| Compound | Space group | System | Method | Result | experiment |
|---|---|---|---|---|---|
| W$_{3}$Te | Pm$\bar{3}$n, #223 | - | r²SCAN | volume 16.9 Å³/atom | - |
| SrCaCdTeO$_{6}$ | Cm, #8 | - | AM05 | volume 13.5 Å³/atom | - |
| Zr$_{2}$TiTe$_{6}$ | P$\bar{3}$m1, #164 | - | rVV10 | formation energy -0.77 eV/atom | - |
| Cs$_{2}$PbBrI$_{3}$ | Immm, #71 | ε$_{biax}$ = +0.8% in the (001) plane | HSE06 | calculated smallest direct gap 2.515 eV | - |
| CuAuSn | R$\bar{3}$m, #166 | using the CuInSn cell parameters | WC | density of states within about 0.2 eV of the Fermi level 0.395 states/eV per atom | - |
| SrBeSbH | P3m1 | - | r²SCAN | formation energy -0.73 eV/atom | - |
| Mg$_{6}$SSe$_{2}$Te$_{3}$ | Pm, #6 | - | PBE0 | calculated smallest direct gap 3.498 eV | - |
| cubic BaFeO$_{3}$ | - | external pressure of 1.5 GPa | r²SCAN | lattice constant a 3.927 Å; density 6.611 g/cm³; mean distance to the nearest neighbour 2.126 Å; shortest distance from Ba to its first shell of neighbours 2.777 Å; longest distance from Ba to its first shell of neighbours 2.777 Å; change in volume -0.912 % | BaFeO3 (cubic perovskite, Pm-3m) at ambient pressure: a = 3.97 Å (powder); BaFeO3 (perovskite type) at ambient pressure: density = 6.303 g/cm³ (X-ray cell volume) |
| TaRuNiAl | F$\bar{4}$3m, #216 | - | GGA-PBEsol | volume 13.9 Å³/atom | - |
| MgYCo$_{4}$ | F$\bar{4}$3m, #216 | - | r2SCAN+rVV10 | density of states within about 0.2 eV of the Fermi level 1.042 states/eV per atom; spin polarisation near the Fermi level -63.15 %; largest spin moment on one atom 1.691 μB | ordered moment = 1 μB (for Co, spontaneous magnetization per Co atom) |
| In$_{2}$Al$_{2}$PAs$_{3}$ | R3m, #160 | +3.38% shear, axes [1$\bar{1}$00] and [11$\bar{2}$0] | GFN1-xTB (tight binding) | energy relative to the unstrained cell 1.312 meV/atom; shear stress 0.595 GPa | - |
| WNbS2Se2 | P3m1 | - | r²SCAN | density of states within about 0.2 eV of the Fermi level 0.468 states/eV per atom | - |
| W2OF8 | C2/m | +2.4% biaxial strain in the (001) plane | r2SCAN+rVV10 | strain normal to the (001) plane -0.485 % | - |
| BVO$_{4}$ | I4$_{1}$/amd, #141 | - | GGA-PBEsol | hole mass (harmonic mean over directions) 1.869 m_e; shear modulus (Hill average) 175.3 GPa; Young's modulus (Hill average) 433.5 GPa; elastic constant C11 522.9 GPa; elastic constant C12 61.46 GPa | - |
| alpha-NaFeO2-type SrHfN2 | R-3m | - | r²SCAN | formation energy -1.67 eV/atom | - |
| chalcopyrite MgSiN$_{2}$ | - | - | SOGGA | volume 10.6 Å³/atom | - |